Task: estimate the PBE+D3(BJ) result for a two-dimensional (2D) nanosheet of PtO<sub>2</sub> (platinum(IV) oxide) [P6<sub>3</sub>mc] (1 layer).
Answer: ionisation energy 7.00 eV

Q: What does rSCAN give for the (001) surface of diamond-cubic Ge [Fd-3m] (10.1 Å film, hydrogen-capped)?
A: The calculated electronic band gap is 1.30 eV.

Task: estimate the DFT (r2SCAN) result for a neutral N interstitial in NiS [P-3m1] (36-atom cell).
Answer: density of states within about 0.4 eV of the Fermi energy 0.699 states/eV per atom

Q: What does DFT (PBE) give for the (010) face of HfTiO<sub>4</sub> (hafnium titanate) [P2<sub>1</sub>/m] (5.5 Å film)?
A: The ionisation energy is 7.32 eV.

Task: estimate the Stillinger-Weber (force field) result for HgCdSSe [P3m1].
Answer: Hill shear modulus 28.42 GPa, E<sub>VRH</sub> 73.17 GPa, second-order elastic constant C<sub>11</sub> 96.49 GPa, second-order elastic constant C<sub>12</sub> 38.15 GPa, second-order elastic constant C<sub>13</sub> 35.97 GPa and second-order elastic constant C<sub>33</sub> 103.4 GPa

Q: What does DFT (PBEsol) give for the neutral V<sub>C</sub> defect (next to 3 Hf and 3 Zr) in Zr<sub>4</sub>Hf<sub>4</sub>C<sub>3</sub>N<sub>5</sub> [P1] (32-atom cell)?
A: The average outward relaxation of the first-neighbor shell around the defect is 0.071 Å and the maximum change in position of a host atom is 0.086 Å.

Task: estimate the EAM (force field) result for CuNiCo(100) surface [C2/m] (6.1 Å film).
Answer: surface energy per unit area 1.91 J m-2

Task: estimate the DFT (PBE) result for TiZr<sub>2</sub>N<sub>3</sub>(10-10) surface [P-3m1] (10.9 Å film).
Answer: vacuum work function 3.56 eV

Q: What does DFT (PBE) give for Al<sub>2</sub>InAs<sub>3</sub>(11-20) surface [P3m1] (6.2 Å film)?
A: The electron affinity χ is 4.84 eV.

Experimentally, GeSe (orthorhombic (GeS-type, Pnma)) has an ionisation energy of 5.47 eV (photoemission).
Task: estimate the DFT (LDA) result for a two-dimensional (2D) nanosheet of orthorhombic germanium monoselenide (1 layer).
Answer: ionisation energy 4.96 eV

Q: What does DFT (PBEsol) give for ZnHgS<sub>2</sub> [P3m1]?
A: The lattice parameter a is 3.946 Å and the c is 6.583 Å.

Task: estimate the DFT (PBEsol) result for MoWSi<sub>4</sub>(010) surface [Cmmm] (3.9 Å film).
Answer: surface energy per unit area 2.64 J m-2

Task: estimate the DFT (PBE) result for wurtzite boron nitride(10-10) surface (11.0 Å film) (remark: doubtful: it includes the strain energy of another functional's geometry).
Answer: surface energy per unit area 2.03 J m-2

As measured, LiNbO3 (R3c) has a band gap of 4.0 eV (approximate).
Task: estimate the HSE06@PBE result for ferroelectric LN.
Answer: calculated largest energy gap near the Fermi level 5.467 eV and calculated occupied-unoccupied gap 5.467 eV

Q: What does DFT (r2SCAN) give for NiPtCoRu [P4mm]?
A: The density of states within about 0.4 eV of the Fermi energy is 1.088 states/eV per atom, the spin polarization near E<sub>F</sub> is -11.98 % and the highest spin moment of any atom is 1.825 Bohr magnetons.

Task: estimate the DFT (LDA) result for the Nb<sub>Zr</sub> defect in hcp zirconium (1 in 36).
Answer: lattice parameter a 3.144 Å, c 5.074 Å, average distance from the impurity site to the 12 nearest atoms 3.097 Å and lattice volume change on a per-atom basis -0.642 %

Q: What does DFT (r2SCAN) give for AgNaLi<sub>2</sub>S<sub>2</sub> [P-4m2] (remark: doubtful: it includes the strain energy of another functional's geometry)?
A: The energy of mixing ΔE<sub>mix</sub> (reference states: LiAgS and LiNaS, both in space group F-43m) is 4.652 meV atom⁻¹.

Task: estimate the DFT (r2SCAN) result for the Ga<sub>Li</sub> defect in Li (metallic lithium) [P-3m1] (1 in 72) (remark: doubtful: it includes the strain energy of another functional's geometry).
Answer: energy of substitution -0.77 eV

Task: estimate the DFT (PBEsol) result for AlYLa<sub>2</sub>O<sub>6</sub> [P2<sub>1</sub>].
Answer: formation energy per atom -3.48 eV per atom

Task: estimate the DFT (PBE) result for HgRu<sub>3</sub>C [R-3m].
Answer: lattice parameter a 5.805 Å, c 7.106 Å, density 12.39 g cm⁻³, average nearest-neighbor distance 2.222 Å and average distance from C to its 6 nearest neighbors 2.052 Å

Task: estimate the MACE-MPA-0 (machine-learned potential) result for AgCo<sub>3</sub>(100) surface [I4/mmm] (3.7 Å film).
Answer: surface energy per unit area 1.40 J m-2

Q: What does DFT (PBE) give for In<sub>2</sub>AsSb [P3m1]?
A: The lattice parameter a is 4.526 Å, the c is 7.453 Å, the density is 5.354 g cm⁻³, the average nearest-neighbor distance is 2.734 Å and the average distance from As to its 4 nearest neighbors is 2.727 Å.

Task: estimate the DFT (PBEsol) result for FeNi(11-20) surface [P-6m2] (7.4 Å film).
Answer: surface energy per unit area 2.62 J m-2

Task: estimate the RPBE result for the (11-20) surface of Mg2Cd2Se3Te [P3m1] (8.8 Å film) (remark: doubtful: it includes the strain energy of another functional's geometry).
Answer: surface energy per unit area 0.22 J m-2